Computed values

compound	space group	system	functional	remark	volume [Å^3/atom]	lab value
rhombohedral NaLiCa2Br6	R3	-	r2SCAN	-	29.5	-
tetragonal Mn2CoGe	P4/mmm	(001) biaxial strain, ε = -1.5%	HSE12	doubtful: it relaxed to a cell whose proportions differ from the given one's by over 8%	14.9	-
triclinic C4N5S3	P-1	ε_[010] = +1%, uniaxial	HSE06+D3(BJ)	-	13.6	unstrained C4N5S3 (P-1): volume = 13.91 Å³/atom (293 K, diffraction)
trigonal MgHfN2	P3m1	-	B3PW91	-	12.4	-
orthorhombic Sr4GaSi3	Pmm2	-	PBEsol	-	27.7	-
CoPtPd2Si5	P3m1	-1.5% uniaxial strain along [0001]	HSE06	-	15.0	-
inverse spinel Fe3O4	-	ε_[110] = +2%, uniaxial	MACE-MPA-0 (machine-learned potential)	-	11.5	unstrained Fe3O4 (Fd-3m): volume = 10.56 Å³/atom (diffraction)
Ba2C3	Pnnm	-	HSE06	-	23.2	-
PdPt3Si4	P-1	-4.5% uniaxial strain along [100]	SevenNet-0 (machine-learned potential)	-	15.2	-
orthorhombic Na3PSe4	Pmn21	-	PBEsol	-	29.6	-
HgF	Fm-3m	-	rev-vdW-DF2	-	17.9	HgF (I4/mmm): volume = 18.25 Å³/atom (diffraction)
monoclinic SnPtSSe3	Pm	-	r2SCAN+rVV10	-	22.9	-